[linear response in r²SCAN] tetragonal Zr₂Si (space group I4/mcm): electron-phonon coupling constant λ = 0.23
[r²SCAN] La2AlTe (space group Cmcm): shear modulus μ = 29 GPa, Young's modulus E = 74 GPa
[Slack's formula on r²SCAN's elastic constants] tetragonal Sc₂TeO₆ (space group P4₂/mnm): κ_L (Slack, 300 K) = 11.0 W/(m K)
[r²SCAN+U] tetragonal GeV₃O₉ (space group P4/ncc): net magnetic moment μ = 0.00 μB per atom
[HSE] tetragonal Al₂SiSe (space group I4̄2d): calculated bandgap energy = 1.78 eV
[phonons at Γ and the response to a field (r²SCAN+rVV10)] CdZn4Te5 (space group P3m1): static permittivity entered in the AMSET transport calculation = 10.1, effective polar phonon energy = 24 meV
[r²SCAN] monoclinic GaSc₄S₃ (space group C2/m): lowest principal value of ρ_e-ph at 300 K from the r2SCAN functional = 30.60 micro-ohm cm, ratio of the largest to the smallest principal resistivity calculated with r2SCAN = 1.30, electrical resistivity due to phonon scattering at 77 K, calculated with Ziman's formula and the r2SCAN functional = 3.88 micro-ohm cm, temperature coefficient of the phonon-limited resistivity at 300 K = 0.387 % per K, r2SCAN Drude scattering time τ at 300 K = 11.2 fs, plasma energy ħω_p (r2SCAN) = 3.51 eV
[HSE] orthorhombic ZnK₂Te₂ (space group Ibam): calculated bandgap energy = 2.89 eV; vs lab value: band gap 3.0 eV (powder, optical)